Simulation summary

1. TaW4 [Fmmm]: PET-OMat-S (machine-learned potential) K0 272 GPa
2. Al4PAs3 [Cm]: SevenNet-l3i5 (machine-learned potential) K0 71 GPa
3. rock-salt PbSe [Fm-3m]: vdW-DF-cx K0 54 GPa; vs expt.: bulk modulus 47.9 GPa (rock salt, 298 K, high-pressure neutron powder diffraction)
4. Sr2KAsI2 [P-6m2, No. 187]: DFT-PBEsol K0 24 GPa
5. AlCu2Mo [F-43m, No. 216]: SevenNet-0 (machine-learned potential) K0 169 GPa
6. MgSnSeTe [R3m, No. 160]: PET-OMAD-S (machine-learned potential) K0 47 GPa
7. hexagonal diamond elemental silicon [P63/mmc, No. 194]: Tersoff (force field) K0 98 GPa; vs expt.: Si (Fd-3m): bulk modulus 97.7 GPa
8. Sn2CuAu [R-3, No. 148]: PW91 K0 74 GPa
9. NbBiLi2O6 [R-3, No. 148]: SevenNet-l3i5 (machine-learned potential) K0 121 GPa
10. V2SeS [Imm2, No. 44]: PET-MAD-S 1.6 (machine-learned potential) K0 147 GPa
11. HfSSe [P21/m, No. 11]: DFT (LDA) K0 45 GPa
12. Nb7HfN8 [P2/m, No. 10]: PET-OMat-S (machine-learned potential) K0 278 GPa
13. ZnCdTe2 [P3m1, No. 156]: MACE-MPA-0 (machine-learned potential) K0 39 GPa
14. wurtzite lanthanum mononitride: DFT-r2SCAN K0 89 GPa; vs expt.: LaN (rocksalt (B1), Fm-3m): bulk modulus 135 GPa (powder, 300 K, high-pressure XRD)
15. Ag3Mg [Cmmm, No. 65]: PET-OMAD-S (machine-learned potential) K0 89 GPa
16. NiPtFe6 [P4/mmm, No. 123]: MACE-MPA-0 (machine-learned potential) K0 199 GPa
17. SnGe2S3 [P-3m1, No. 164]: PET-MAD-S 1.6 (machine-learned potential) K0 57 GPa
18. In2PtLi [Fm-3m, No. 225]: DFT-PBEsol K0 100 GPa
19. Ta2NaLiO6 [P4/mmm, No. 123]: SevenNet-l3i5+D3(BJ) (machine-learned potential) K0 201 GPa
20. Ge7Si3 [R3m, No. 160]: Tersoff (force field) K0 82 GPa
21. Ni2FeB3 [C2/m, No. 12]: MACE-MPA-0 (machine-learned potential) K0 232 GPa
22. AlScGa2O6 [R3, No. 146]: DFT-PBE K0 192 GPa
23. GaIn2SbAs2 [Imm2, No. 44]: WC K0 54 GPa
24. PdCo4Fe5 [P4/mmm, No. 123]: EAM (force field) (remark: doubtful: it relaxed to a cell whose proportions differ from the given one's by over 8%) K0 182 GPa
25. Ni3Si (trinickel silicide) [Pm-3m, No. 221], with the lattice vectors of Ni3Ge: PET-OMat-S (machine-learned potential) K0 159 GPa
26. Nb2TaHfN4 [P4/mmm, No. 123]: SevenNet-0 (machine-learned potential) K0 269 GPa
27. SnC (tin monocarbide) [P63/mmc, No. 194]: MACE-MPA-0 (machine-learned potential) (remark: doubtful: it relaxed to a cell whose proportions differ from the given one's by over 8%) K0 144 GPa
28. PbF2 (plumbous fluoride) [Fm-3m, No. 225]: MACE-MPA-0 (machine-learned potential) K0 63 GPa; vs expt.: bulk modulus 63 GPa (cubic, 296 K, adiabatic)
29. α-quartz germanium(IV) oxide: rigid-ion Morse (force field) K0 9 GPa; vs expt.: bulk modulus 39.1 GPa (α-quartz)
30. PbSi4C4Sn [Imm2, No. 44]: MACE-MPA-0 (machine-learned potential) K0 135 GPa
31. CdS (cadmium monosulfide) [P63mc, No. 186], with the lattice vectors of CdSe: DFT-PBE K0 28 GPa; vs expt.: unstrained CdS (P63mc): bulk modulus 62 GPa
32. ZrWSi2 [P-6m2]: DFT-PBE K0 147 GPa